Formula  Symmetry  Case  Functional  Remark  Work function [eV]  experiment
W(110) surface alloy with 25 at.% Pd in the outermost layer  -  -  DFT (PBEsol)  the added element's arrangement is assumed  4.8  -
Cu(111) with Ge in a quarter of its top layer  -  -  DFT (PBEsol)  the added element's arrangement is assumed  4.8  -
Pt₂Si(101)  I4/mmm  outer planes as cut: Pt/Pt/Si/Pt at depths of 0.0/1.7/2.5/3.3 Å, axes: 4.0 × 4.0 × 6.0 Å  optB88-vdW//rev-vdW-DF2  not checked against measurements  4.8  Pt2Si (I4/mmm): work function = 5.6 eV (approximate mid-value of reported values)
RhSi(100)  Pnma  outer planes as cut: Rh2/Si/Si/Rh2 at depths of 0.0/1.0/1.8/2.8 Å, axes: 5.6 × 3.1 × 6.4 Å  optB88-vdW//rev-vdW-DF2  not checked against measurements  4.8  -
IrSi  Pnma  (111) surface, outer planes as cut: Ir/Ir/Si/Ir at depths of 0.0/0.2/1.1/1.3 Å, axes: 5.6 × 3.3 × 6.3 Å  RPBE//rev-vdW-DF2  not checked against measurements  4.7  IrSi (Pnma): work function = 5.08 eV (photoemission in UHV)
Rh₂Si(101)  Pnma  outer planes as cut: Si/Si/Rh/Rh at depths of 0.0/1.0/1.3/1.5 Å, axes: 5.5 × 3.9 × 7.4 Å  optB88-vdW//rev-vdW-DF2  not checked against measurements  4.9  -
PtAl₂(110)  Fm3̄m  -  RPBE//rev-vdW-DF2  not checked against measurements  4.4  -
Mo(110) surface alloy with 25 at.% Ga in the outermost layer  -  -  r2SCAN+rVV10  the added element's arrangement is assumed  4.6  -
TiN(601)  Fm3̄m  non-reconstructed, misoriented from the (100) plane  RPBE on rescaled PBEsol geometries  not checked against measurements  2.8  TiN (Fm-3m): work function = 4.7 eV
NiAl  Pm3̄m  (6 5 -1) surface, non-reconstructed, misoriented from the (110) plane  RPBE on rescaled PBEsol geometries  not checked against measurements  4.5  -
CoSi₂(153)  -  CaF₂ structure, non-reconstructed, cut off-axis from (111), complete Si–Co–Si sandwich atop each terrace, step-edge termination of minimum PBEsol energy midway between the Si-rich and Co-rich limits, fewest neighbors on Si (5), 1 more Si per edge repeat than bulk and terraces account for  DFT (PBEsol)  not checked against measurements  4.9  -
Al(111)  Fm3̄m  reconstruction not included  r2SCAN+rVV10 on rescaled PBEsol geometries  not checked against measurements  4.2  work function = 4.25 eV (single crystal, (111) face, clean surface)
NiSi₂(110)  -  fluorite structure, unreconstructed, terrace ending in a whole Si-Ni-Si layer, vicinal to (111), third lowest-energy edge termination in PBEsol at midway chemical potentials, whose least coordinated atom is Si with 3 neighbours, with 1 more Si atom per period than the crystal and its terraces would have  RPBE on rescaled PBEsol geometries  not checked against measurements  4.8  -
Rh(331)  Fm3̄m  non-reconstructed, misoriented from the (111) plane  r2SCAN+rVV10 on rescaled PBEsol geometries  not checked against measurements  4.8  Rh (Fm-3m): work function = 4.72 eV (thermionic)
Al₃Sc(110)  Pm3̄m  outer planes as cut: AlSc/Al2/AlSc/Al2 at depths of 0.0/1.4/2.9/4.3 Å  r2SCAN+rVV10//rev-vdW-DF2  not checked against measurements  3.7  -
WAl₅(101̄1)  P6₃22  outer planes as cut: Al/Al/Al/Al at depths of 0.0/0.3/0.6/0.9 Å, number 2 by rising energy of 2 such terminations, which differ deeper down  optB88-vdW//rev-vdW-DF2  not checked against measurements  4.7  -
IrAl(100)  Pm3̄m  outer planes as cut: Ir/Al/Ir/Al at depths of 0.0/1.5/3.0/4.5 Å  optB88-vdW//rev-vdW-DF2  not checked against measurements  5.2  -
Mo₃Si(100)  Pm3̄n  outer planes as cut: Mo2Si/Mo/Mo2Si/Mo at depths of 0.0/1.2/2.4/3.7 Å  RPBE//rev-vdW-DF2  not checked against measurements  4.5  -
epitaxial two-monolayer Mo film constrained to the in-plane lattice of its Ta(110) substrate  -  -  RPBE  the added element's arrangement is assumed  4.2  -
Co(0001) surface alloy with 25 at.% Mg in the outermost layer  -  -  r2SCAN+rVV10  the added element's arrangement is assumed  3.8  -
bare Pt(111)  -  -  r2SCAN+rVV10  -  5.8  -
CuAl₂(100)  I4/mcm  outer planes as cut: Cu2/Al2/Al2/Cu2 at depths of 0.0/1.0/2.1/3.0 Å, axes: 6.0 × 6.0 × 4.9 Å  optB88-vdW//rev-vdW-DF2  not checked against measurements  4.5  -
TiSi(210)  Pnma  outer planes as cut: Si2/Ti2/Ti2/Si2 at depths of 0.0/0.1/0.6/0.8 Å, axes: 6.5 × 3.6 × 5.0 Å  optB88-vdW//rev-vdW-DF2  not checked against measurements  4.6  -
Ni₂Si(012)  Pnma  outer planes as cut: Si/Si/Ni/Ni at depths of 0.0/0.1/0.4/0.5 Å, axes: 5.0 × 3.7 × 7.0 Å  rev-vdW-DF2  not checked against measurements  5.1  Ni2Si (Pnma): work function = 4.79 eV (polycrystal)